First-principles data

## tetragonal AlP (aluminum phosphide) in I-4m2, substitutional germanium on the phosphorus site (GeP), under -0.8% of biaxial strain in the (001) plane, 1 in 27
revPBE+D3(BJ) results
remark: doubtful: the moment doesn't fit the electron count, so bands are partly filled on this k-mesh
net magnetic moment of the simulation cell (spin only): 0.501 μ_B
largest local magnetic moment (spin contribution): 0.201 μ_B

## B2 CoTi, (110) surface, 6.3 Å film
GGA-PBE results
density of electronic states g(E) within roughly 0.2 eV on either side of the Fermi level: 0.739 states/eV per atom
spin polarization near E_F: 2.75 %
largest local magnetic moment (spin contribution): 0.484 μ_B

## GaAl2As3 in Imm2, (100) surface, 8.1 Å film
GGA-PBE results
E_surf: 0.65 J m-2

## zincblende gallium phosphide, (110) surface, 9.6 Å film
GGA-PBE results
calculated band gap E_g: 0.95 eV
measured: bulk GaP (sphalerite, F-43m): band gap 2.24 eV (298 K)

## Ga6Te2SSe3, two-dimensional crystal
GGA-PBEsol results
remark: doubtful: the cell and its end members may not have kept one structure
enthalpy of mixing from the two-dimensional end members Ga2TeSe and Ga2SSe of the same structure type: -10.07 meV per atom

## orthorhombic Ga2AlNP2 in Imm2, neutral nitrogen vacancy defect (VN), 30-atom cell, from the pure elements
DFT-LDA results
remark: doubtful: it includes the strain energy of another functional's geometry
formation energy E_f: 2.84 eV

## trigonal Ga2AlAs2Sb in P3m1, neutral native antimony interstitial (Sb_i), 24-atom cell, from the pure elements
DFT-LDA results
remark: doubtful
formation energy E_f: 3.34 eV

## WMoS2Se2 in Cm, sheet, 1 layer
PBE+D3(BJ) results
electron affinity (EA): 3.90 eV

## monoclinic Ga3Te2Se in C2/m, two-dimensional crystal, 2 layers
HSE06@PBE results
calculated band gap E_g: 1.87 eV
measured: Ga3Te2Se (alloy, C2/m): band gap 1.78 eV (nanostructure, room-temperature photoluminescence)

## trigonal zirconium tin selenide ZrSnSe4 in P-3m1, substitutional indium on the zirconium site (InZr), 25% In
PBE+D3(BJ) results
a: 3.809 Å
unit-cell parameter c: 11.89 Å
average distance from the impurity site to the 6 nearest atoms: 2.768 Å
lattice volume change on a per-atom basis: -0.487 %

## monoclinic Al4In2P2As3Sb in Cm
SCAN results
remark: doubtful: it includes the strain energy of another functional's geometry
enthalpy of formation: -0.46 eV atom⁻¹

## monoclinic ordered In0.2Ga0.4Al0.4Sb0.2As0.8 in Cm
DFT-LDA results
V/N: 24.4 Å^3/atom